Computed values

DFT-HSE06 predicts that H1 P1 Si3 (P3m1, #156) has a computed band gap of 1.52 eV.
DFT-HSE06 predicts that orthorhombic LaRhO3 has a computed band gap of 2.14 eV. Measurements on LaRhO3 (Pnma) find a band gap of 1.35 eV.
DFT-HSE06 gives In3Al2P5 (Imm2) a computed band gap of 2.26 eV. As measured, In3Al2P5 (alloy, P63mc) has a band gap of 2.23 eV (nanostructure, 300 K, photoluminescence).
DFT-HSE06 gives AgScCl4 (Cmmm) a computed band gap of 3.25 eV.
DFT-HSE06 predicts that ZrCuSiAs-type LaZnAsO has a computed band gap of 1.35 eV. In experiments on it, the band gap is 1.5 eV (tetragonal ZrCuSiAs-type, quoted from earlier work).
HSEsol predicts that Cu16Hg8Si7PoTe32 (Cm) has a computed band gap of 0.37 eV.
DFT-r2SCAN gives Pd3 W1 (P63/mmc, #194) (NM calculation) a computed band gap of 0.00 eV.
DFT (LDA) gives Th3P4-type Th3As4 (remark: without spin-orbit coupling) a computed band gap of 0.15 eV. Measurements on it find a band gap of 0.43 eV (experimental value quoted from the Gmelin handbook).
DFT-HSE06 gives As6 Na2 Si7 (P21/m, #11) a computed band gap of 1.17 eV.
DFT-HSE06 predicts that Al7 Ca2 Gd4 N1 O23 Si3 (C2, #5) has a computed band gap of 4.41 eV.
DFT-HSE06 predicts that As2 Be2 Sr1 (I4/mmm, #139) has a computed band gap of 1.26 eV.
DFT-r2SCAN predicts that Co2AlSi (Fm-3m) has a computed band gap of 0.00 eV.
DFT-HSE06 predicts that Bi7 O32 Sr1 V8 (P1, #1) has a computed band gap of 1.17 eV.
DFT-HSE06 gives Ge1 Ru4 Si5 (Pca21, #29) a computed band gap of 1.06 eV.
DFT-r2SCAN predicts that Ge4 O9 Tl2 (P63/m, #176) has a computed band gap of 3.33 eV.
DFT-r2SCAN gives Dy31 O48 Sb1 (R3, #146) (remark: 4f levels left out) a computed band gap of 3.15 eV.
DFT-HSE06 gives ilmenite-type MgGeO3 (R-3) a computed band gap of 6.00 eV. In experiments on MgGeO3 (Pbca), the optical gap is 5.68 eV (polycrystal, 295 K, diffuse reflectance).
DFT-HSE06 gives pyrochlore Lu2Ti2O7 (Fd-3m) a computed band gap of 4.43 eV.
DFT-r2SCAN predicts that Ag1 Al16 Hf16 Ni31 (I-43m, #217) has a computed band gap of 0.00 eV.
DFT-HSE06 predicts that F5 K1 O1 Te1 (P4/nmm, #129) has a computed band gap of 5.33 eV.
DFT-HSE06 gives Al1 Cu3 Hf5 Ir2 Sn4 (Cmc21, #36) a computed band gap of 0.00 eV.
DFT-HSE06 predicts that Bi1 O3 Sr1 (C2/m, #12) has a computed band gap of 1.06 eV.
HSE06+D3 predicts that Br1 Cd5 Cl1 H2 S5 (Cmc21, #36) has a computed band gap of 2.88 eV.
DFT-r2SCAN predicts that Au1 B1 Ba1 K2 O3 (P63/mmc, #194) has a computed band gap of 2.05 eV.
DFT-HSE06 predicts that MgWN2 (P21/m) has a computed band gap of 0.00 eV.
DFT-HSE06 gives Gd3 O13 Si3 Sr1 Y1 (P63, #173) a computed band gap of 6.44 eV.
DFT-HSE06 predicts that Li31Zr16N31 (Cm) has a computed band gap of 1.45 eV.
DFT-HSE06 predicts that Cu4 In5 Li1 Mg10 Te20 (I-4, #82) has a computed band gap of 1.96 eV.
DFT-r2SCAN gives N6 Re3 Sc1 (P63/mcm, #193) a computed band gap of 0.21 eV.
DFT-HSE06 gives AgNpO4 (R-3m) a computed band gap of 1.86 eV.
DFT-HSE06 gives RuSi64 (P-43m) a computed band gap of 0.82 eV.
G0W0 with spin-orbit coupling gives Al12 Cd1 O24 Sn5 (Pm, #6) a computed band gap of 4.78 eV.